Compound & Symmetry & System & Method & Remark & Result & measured \\
\hline
Ca₃LaFe₄C₄ & I4mm & -0.5% biaxial strain parallel to (100) & r2SCAN+SOC & - & DOS near E_F (about ±0.4 eV) 0.713 states/eV per atom; strain energy E_s 0.478 meV atom⁻¹; mean in-plane stress σ_∥ (positive = tensile) -0.923 GPa & - \\
Ti₂Ag & I4/mmm & +1% axial strain in the [100] direction & MACE-MPA-0 (machine-learned potential) & - & lowest optical-branch frequency at the BZ center (negative for an imaginary mode) 113.5 cm^-1 & - \\
CaCu2SeS & C2/m & - & DFT (PBEsol) & - & computed band-gap energy 0.89 eV & - \\
TaRhNi & P63/mmc & - & TASK & doubtful & DOS near E_F (about ±0.2 eV) 0.353 states/eV per atom & - \\
SrH₂CaO₂BrCl & Cm & - & r2SCAN meta-GGA & - & formation energy per atom -2.28 eV atom⁻¹ & - \\
MgTe & F-43m & +2.4% uniaxial strain along [001] & PET-OMat-S (machine-learned potential) & - & mean atomic volume 34.7 Å^3/atom & unstrained MgTe (P63mc): volume 33.00 Å³/atom (diffraction) \\
ordered WS₀.₇₅Se₁.₂₅ & P3m1 & - & r2SCAN+D3(BJ) & - & mean atomic volume 19.5 Å^3/atom & - \\
SrPb₂Br₅Cl & Cm & - & r2SCAN+D3(BJ) & doubtful: it includes the strain energy of another functional's geometry & formation energy per atom -1.73 eV atom⁻¹ & - \\